Calculated properties

DFT (PBEsol) gives In2GaFe5 (P4/mmm) (at 10 GPa) a mean atomic volume of 12.7 Å³/atom.
DFT (PBEsol) predicts that CdSe (P3121) (remark: doubtful) has a volumetric mass density of 6.352 g/cc, an average nearest-neighbor distance of 2.653 angstrom and a lattice parameter a of 4.213 angstrom. Experimentally, CdSe (P63mc) has a density of 5.74 g/cm³ (300 K).
r2SCAN meta-GGA gives Pt7Ni5 (Pmm2) (remark: doubtful; without LO-TO splitting) a maximum zone-center phonon frequency (no LO-TO splitting) of 262 1/cm.
r2SCAN meta-GGA predicts that BiRu2BaP (I4mm) has a mean atomic volume of 23.2 Å³/atom.
r2SCAN meta-GGA gives TiRhCoTl (F-43m) a θD from the mean sound velocity of 294.4 K.
r2SCAN meta-GGA gives YCa3Te4 (Cmmm) a bulk modulus B of 46 GPa.
DFT-LDA gives GeIn2S2Te2 (Pmm2) (at 0.5 GPa) a DOS within ~0.4 eV of EF of 0.321 states/eV per atom.
mBEEF predicts that SnGa2Pd3Sr3 (Amm2) has a calculated Eg of 0.00 eV.
r2SCAN meta-GGA gives Bi2Ca2KCs (P4mm) (remark: doubtful) a hole effective mass mh* harmonically averaged over directions of 2.651 m_0.
r²SCAN+D4 predicts that C6FI2N3O6 (C2) (at 0.5 GPa) has a hole effective mass mh* harmonically averaged over directions of 4.388 m_0.
HSE06 hybrid DFT predicts that Ba3SiS4O (R3m) has a lattice parameter a of 9.238 angstrom, a lattice parameter c of 10.25 angstrom, a volumetric mass density of 3.844 g/cc, an average nearest-neighbor distance of 2.347 angstrom, a shortest S–X distance (X in the first shell) of 2.129 angstrom and a largest S–ligand distance in the first coordination shell of 3.563 angstrom.
r2SCAN meta-GGA predicts that Hg6Sr2RaAs6 (P-31m) has an enthalpy of formation of -0.50 eV atom⁻¹.
DFT-LDA gives AlCuMg2Te4 (I-42m) an enthalpy of formation of -0.55 eV atom⁻¹.
DFT (PBEsol) predicts that 2H-CuYO2 (P63/mmc) (-2.4% biaxial strain in the (10-10) plane) has a mean atomic volume of 14.6 Å³/atom.
MACE-MPA-0 (machine-learned potential) predicts that Li6UO6 (hexalithium uranate) (R-3m) has a mean atomic volume of 11.9 Å³/atom. Measurements on Li6UO6 (R-3m) find a volume of 11.35 Å³/atom (diffraction).
SevenNet-0 (machine-learned potential) gives TiZnCu2Se4 (I-42m) a mean atomic volume of 22.7 Å³/atom.